First-principles data

* PtIrGeSi (space group Pmn21), (100) surface, film thickness 3.6 Å: PBE near-Fermi-level density of states (DOS, window half-width ≈ 0.2 eV) 0.446 states/eV per atom
* iron monoboride (FeB) (space group Pnma): PBE near-Fermi-level density of states (DOS, window half-width ≈ 0.2 eV) 0.772 states/eV per atom, spin polarisation in the vicinity of the Fermi level -76.05 %, max. atomic spin moment ms 1.186 μ_B [measured: ordered moment 1.1 μB (for Fe, 4 K, magnetisation)]
* RhPt (space group R-3m), (10-10) surface, film thickness 4.7 Å: PBEsol near-Fermi-level density of states (DOS, window half-width ≈ 0.2 eV) 1.800 states/eV per atom
* Ta2HfSi6 (space group C222), (001) surface, film thickness 6.6 Å: PBE near-Fermi-level density of states (DOS, window half-width ≈ 0.2 eV) 0.927 states/eV per atom
* ZrTiN2 (space group P-6m2): LDA near-Fermi-level density of states (DOS, window half-width ≈ 0.2 eV) 0.290 states/eV per atom
* ZrSi2-type hafnium disilicide, (001) surface, film thickness 5.5 Å: PBEsol (remark: doubtful) near-Fermi-level density of states (DOS, window half-width ≈ 0.2 eV) 0.446 states/eV per atom
* CoPtAl2 (space group Pmc21), (010) surface, film thickness 5.2 Å: PBEsol near-Fermi-level density of states (DOS, window half-width ≈ 0.2 eV) 0.651 states/eV per atom
* TiIrO4 (space group P21/c), (010) surface, film thickness 9.2 Å: PW91 near-Fermi-level density of states (DOS, window half-width ≈ 0.2 eV) 0.458 states/eV per atom
* PtNiGeSi (space group Pmc21), (010) surface, film thickness 5.9 Å: PBE near-Fermi-level density of states (DOS, window half-width ≈ 0.2 eV) 0.620 states/eV per atom
* ZrV2N3 (space group P-3m1), (10-10) surface, film thickness 10.5 Å: PBEsol near-Fermi-level density of states (DOS, window half-width ≈ 0.2 eV) 0.605 states/eV per atom
* AuCuSn2, (10-10) film, about 8 Å thick, with Sb for the outermost Sn: PBE+D3 near-Fermi-level density of states (DOS, window half-width ≈ 0.2 eV) 0.445 states/eV per atom
* HfTi2N3 (space group Immm), (010) surface, 4.4 Å film: PBE near-Fermi-level density of states (DOS, window half-width ≈ 0.2 eV) 0.590 states/eV per atom
* cobalt monoboride (CoB) (space group Pnma), (001) surface, film thickness 7.8 Å: PBEsol near-Fermi-level density of states (DOS, window half-width ≈ 0.2 eV) 0.724 states/eV per atom
* NaBi, (110) film, about 7 Å thick ({100} on the underlying cubic axes), with Pb for the outermost Na: PBE (remark: doubtful) near-Fermi-level density of states (DOS, window half-width ≈ 0.2 eV) 0.557 states/eV per atom
* TiSi (space group Cmmm): LDA near-Fermi-level density of states (DOS, window half-width ≈ 0.2 eV) 0.551 states/eV per atom
* TiGeSi (space group F222), (110) surface, film thickness 6.4 Å: PBE near-Fermi-level density of states (DOS, window half-width ≈ 0.2 eV) 0.511 states/eV per atom